DFT results

Crystal; Space group; System; experimental value; Functional; Remark; Result
MgPb; P4/mmm; (110) surface, 10.4 Å film; -; PBE; -; electron work function 3.86 eV
ZnZrO₃; R3c, no. 161; V_Zr⁰ center, 40-atom cell; -; LDA; -; "theoretical largest eigenvalue gap in the neighborhood of the Fermi level 3.782 eV; theoretical energy of the lowest unoccupied state relative to the highest occupied state 0.000 eV"
beta-BaFe₂S₄; -; Baᵢ⁰ center, 28-atom cell; -; SCAN; doubtful: the moment doesn't fit the electron count, so bands are partly filled on this k-mesh; "total spin moment per cell 1.784 μB; largest on-site spin moment 3.135 μB"
ordered Hg₀.₅Zn₀.₅O(112̄0) slab; P3m1, no. 156; 10.0 Å film; -; PBE+D3; -; electron affinity (EA) 5.09 eV
InGaAlAs₃; -; film with its surfaces parallel to the (010) planes, about 10 Å thick ({100} on the underlying tetragonal axes), with P for the outermost As; -; HSE06@PBE; -; electron affinity (EA) 4.03 eV
Pb₂Sn₄S₃Se₃; Pm, no. 6; S_Sn⁰ center (site 4 of 4), 24-atom cell, from the pure elements; -; PBE; -; ΔEf 2.24 eV
Fe₂Ni₃Zn; Pmmm, no. 47; Zn_Ni⁰ center (next to 8 Fe and 4 Ni), 36-atom cell; -; PBEsol; -; "average outward displacement of the defect's nearest neighbors 0.028 Å; maximum atomic displacement in the host lattice 0.038 Å"
rhombohedral LaOF(0001) slab; R3̄m, no. 166; 6.7 Å film; -; HSE06@PBE; -; electron affinity (EA) 0.90 eV
Zn2NCl; P3m1; neutral Cl vacancy, under +2% of biaxial strain in the (0001) plane (on the ordered crystal's own axes), 36-atom cell; -; PBE+D3(BJ); -; "average outward displacement of the defect's nearest neighbors -0.418 Å; maximum atomic displacement in the host lattice 0.523 Å"
Cd2HgZn2S5; R3m; (11-20) surface, 8.0 Å film; -; PBEsol; -; surface energy per unit area 0.33 J/m²
TaWN₂; Pmm2, no. 25; C_N center (next to 2 Ta and 4 W), 16.7% C; -; PBE; -; electronic DOS in a window of about ±0.4 eV centered on the Fermi energy 0.315 states/eV per atom
ordered Cd₀.₅Zn₀.₅O(112̄0) slab; R3m, no. 160; 8.4 Å film; -; PBE; -; VBM depth below vacuum 5.66 eV
Re₂CrMoO₁₂; -; 2D form; -; RPBE; -; theoretical VBM–CBM gap 0.00 eV
Ga2TeSe; P-3m1; -; -; PET-OMat-S+D3(BJ) (machine-learned potential); -; "modulus of rigidity (Hill average) 17.14 GPa; polycrystalline Young's modulus (Hill) 42.71 GPa; elastic tensor component C11 78.67 GPa; elastic tensor component C12 21.39 GPa; elastic tensor component C13 8.70 GPa; elastic tensor component C33 37.57 GPa"
KLi₃Nb₄O₁₂; R3, no. 146; -; -; MACE-MPA-0 (machine-learned potential); -; bulk modulus B 77 GPa
Ti₂Si₂N₄SO; Cm, no. 8; -; -; LDA; doubtful: it includes the strain energy of another functional's geometry; alloy formation enthalpy from the Cm parent compounds TiSiN₂O and TiSiN₂S -6.293 meV per atom
SnGeO4; -; (100) film, about 10 Å thick ({110} on the underlying tetragonal axes); -; PBEsol; -; electron affinity (EA) 7.12 eV
ordered Hf₀.₇₅Ti₀.₂₅N; I4/mmm, no. 139; Cᵢ⁰ center, 32-atom cell; -; PBE; -; electronic DOS in a window of about ±0.4 eV centered on the Fermi energy 0.328 states/eV per atom
In₂GaAlSb₄; P1, no. 1; V_Al⁰ center, 32-atom cell; -; HSEsol; doubtful; "total spin moment per cell 0.000 μB; largest on-site spin moment 0.000 μB"
α-GeS; -; 2D form, 3 layers; GeS (Pnma): electron affinity = 4.11 eV (photoemission ionisation energy minus band gap); rev-vdW-DF2; -; electron affinity (EA) 3.76 eV
GaAl4As3Sb2; R3m; (11-20) surface, 6.3 Å film; -; PBE; -; VBM depth below vacuum 5.08 eV
BaZn₂P₂; I4/mmm, no. 139; -; -; optB88-vdW; doubtful; electronic DOS in a window of about ±0.2 eV centered on the Fermi energy 0.038 states/eV per atom
1T-SnS₂; -; 2D form, 4 layers; bulk SnS2 (P-3m1): smallest direct gap = 2.88 eV (optical measurement); LAK; -; theoretical smallest valence-to-conduction band gap at the same k-point 2.380 eV
wurtzite AlN; P63mc; (10-10) surface, 5.4 Å film; -; PBEsol+D3(BJ); doubtful: it includes the strain energy of another functional's geometry; surface energy per unit area 2.73 J/m²
rock-salt EuO; -; V_O⁰ center, 32-atom cell, O-rich; -; PBEsol; -; ΔEf 6.48 eV
YScAl₂N₄; Cmmm, no. 65; -; -; PBE; -; atomic volume 11.2 Å³/atom
MnCoPtNi(110) slab; Pmm2, no. 25; 8.5 Å film; -; PBEsol; -; net spin moment 1.58 μB/atom
TiPdSi₂(010) slab; P2₁/m, no. 11; 5.3 Å film; -; PBEsol; -; electron work function 4.54 eV
InTeI; P2₁/c, no. 14; 2D form, 1 layer; -; PBE+D3(BJ); -; effective mass of electrons 1.58 m_e
AgCuS(010) slab; Cmcm, no. 63; 6.8 Å film; -; LAK; -; VBM depth below vacuum 5.04 eV
HfTiGe₂Si₂; F222, no. 22; -; -; PBE; -; atomic volume 16.2 Å³/atom
Bi₂Ge₂O₇; Fd3̄m, no. 227; -; -; PBE; doubtful; mh* (harmonic average over directions) 2.893 m_e